With DFT (PBEsol), we obtain for zinc-blende MnSe (remark: not the ground state; doubtful) a formation energy of -0.17 eV/atom. As measured, MnSe (Fm-3m) has a formation enthalpy of -37 kcal/mol (298 K). With DFT (PBE), we obtain for CrMoC₂ (#166) (+1% biaxial strain in the (0001) plane) a net magnetic moment of 0.42 μB/atom. With PBE0, we obtain for Sc₂Si₃N₄O₃ (#113) a calculated band gap of 4.39 eV. With HSE06@PBE, we obtain for Zn₂SSe (#31) (-0.8% biaxial strain in the (010) plane) a calculated band gap of 2.65 eV. Calculations on TaNbP₂ (#156) with DFT (PBE) (remark: doubtful) yield a density of states within about 0.2 eV of the Fermi level of 0.422 states/eV per atom. With PBE+D3(BJ), we obtain for BiVC₂ (#160) (remark: doubtful: the gap is so narrow that the bands may be inverted) a hole mass (harmonic mean over directions) of 0.517 m_e. Calculations on a sheet of HfSTe with WC (remark: doubtful) yield a work function of 5.25 eV. With PET-OMat-S (machine-learned potential), we obtain for TiWAl (#187) a volume of 16.1 Å³/atom. Calculations on ScYAl₂N₄ (#111) with PET-OMAD-S+D3(BJ) (machine-learned potential) yield a bulk modulus of 163 GPa. Calculations on Rb₂Au₂I₅Cl (#8) (-1% biaxial strain in the (100) plane) with DFT (r2SCAN) yield a longest distance from Cl to its first shell of neighbours of 2.337 Å and a strain normal to the (100) plane of 0.489 %. Calculations on HfSnGe₂O₈ (#35) (+2.4% biaxial strain in the (010) plane) with DFT (PBEsol) yield a lattice constant a of 6.655 Å, a lattice constant b of 6.492 Å, a lattice constant c of 6.271 Å, a density of 6.993 g/cm³, a mean distance to the nearest neighbour of 1.958 Å and a shortest distance from O to its first shell of neighbours of 1.915 Å. Calculations on Pt3Zn5 (Pmm2) with MACE-MPA-0 (machine-learned potential) yield a formation energy of -0.39 eV/atom. With DFT (PBEsol), we obtain for NiRhAl₂ (#123) a density of states within about 0.2 eV of the Fermi level of 0.414 states/eV per atom, a mean Fermi velocity of 4.836 10⁵ m/s, a shear modulus (Hill average) of 85.83 GPa, a Young's modulus (Hill average) of 223.9 GPa, an elastic constant C11 of 265.6 GPa and an elastic constant C12 of 146.3 GPa. Calculations on In₂GaAlN₄ (#6) (+2% uniaxial strain along [010], other dimensions held) with DFT (PBEsol) yield a mean electron effective mass of 0.10 m_e. Calculations on Zn₃Ge₂ (#127) (at 16 GPa) with rSCAN yield a calculated band gap of 0.00 eV. Calculations on YSc₂Al₂N₅ (#166) with DFT (PBEsol) yield a hole mass (harmonic mean over directions) of 0.434 m_e. With PBE+D3(BJ), we obtain for NbWMo2S8 (Imm2) (+0.5% biaxial strain in the (010) plane) a volume of 17.8 Å³/atom. Calculations on SnSrHfTiO₆ (#216) with DFT (PBE) yield a density of 6.662 g/cm³, a mean distance to the nearest neighbour of 2.157 Å, a lattice constant a of 8.078 Å and a mean distance from the Sn site to its 12 nearest neighbours of 2.856 Å. Calculations on RbBC₇ (#38) with PET-OMAD-S (machine-learned potential) (remark: without LO-TO splitting) yield a highest zone-center phonon frequency of 1475 cm-1. With SevenNet-l3i5 (machine-learned potential), we obtain for YTaO₄ (#65) a shear modulus (Hill average) of 72.32 GPa, a Young's modulus (Hill average) of 190.3 GPa, a Poisson's ratio (Hill average) of 0.315, a longitudinal speed of sound in a polycrystal of 6.297 km/s, a transverse speed of sound in a polycrystal of 3.270 km/s and an elastic Debye temperature of 455.8 K. As measured, YTaO4 (P2/c) has a Young's modulus of 182 GPa (film, nanoindentation). Calculations on Al₄Ga₃As₇ (#160) (R3m order with 43% unlike pairs) with PET-OMat-S (machine-learned potential) yield a formation energy of -0.42 eV/atom. With DFT (PBEsol), we obtain for PbNb₂O₆ (#146) (remark: doubtful) a mean electron effective mass of 6.05 m_e. Calculations on Pb₂AlNbO₆ (#123) with DFT-LDA yield a hole mass (harmonic mean over directions) of 0.424 m_e, a shear modulus (Hill average) of 111.5 GPa, a Young's modulus (Hill average) of 281.9 GPa, an elastic constant C11 of 369.0 GPa and an elastic constant C12 of 118.4 GPa. With DFT (PBEsol), we obtain for TaTi₃Si₄ (#47) (+2.4% biaxial strain in the (100) plane, other dimensions held) a density of states within about 0.2 eV of the Fermi level of 0.589 states/eV per atom. With DFT (PBEsol), we obtain for La₂Au₄GaSb (#166) (-1.2% biaxial strain in the (10-10) plane) a volume of 22.1 Å³/atom. Calculations on SrPbO₂ (#166) (at 4 GPa) with DFT (r2SCAN) yield a calculated band gap of 1.95 eV. Calculations on Sn₃Sb₄ (#176) with PET-MAD-S 1.6 (machine-learned potential) yield a shear modulus (Hill average) of 5.48 GPa, a Young's modulus (Hill average) of 14.64 GPa, an elastic constant C11 of 18.97 GPa, an elastic constant C12 of 12.21 GPa, an elastic constant C13 of 10.45 GPa and an elastic constant C33 of 32.24 GPa. Calculations on CrTaO₄ (#109) (+2.4% biaxial strain in the (110) plane) with DFT (PBEsol) yield a strain normal to the (110) plane of -2.979 %. With DFT (PBE), we obtain for CuAl (P4/mmm) (remark: without LO-TO splitting) a highest zone-center phonon frequency of 249 cm-1. With DFT-LDA, we obtain for In₄AlGa₃N₇Sb (#6) (remark: doubtful: it includes the strain energy of another functional's geometry) a formation energy of -0.36 eV/atom. Calculations on Zn3Se2S (Cmc21) with HSE06@PBE yield a calculated band gap of 2.67 eV. With rSCAN, we obtain for AlN (#225) a volume of 8.2 Å³/atom. In the lab, AlN (P63mc) shows a volume of 10.43 Å³/atom (diffraction).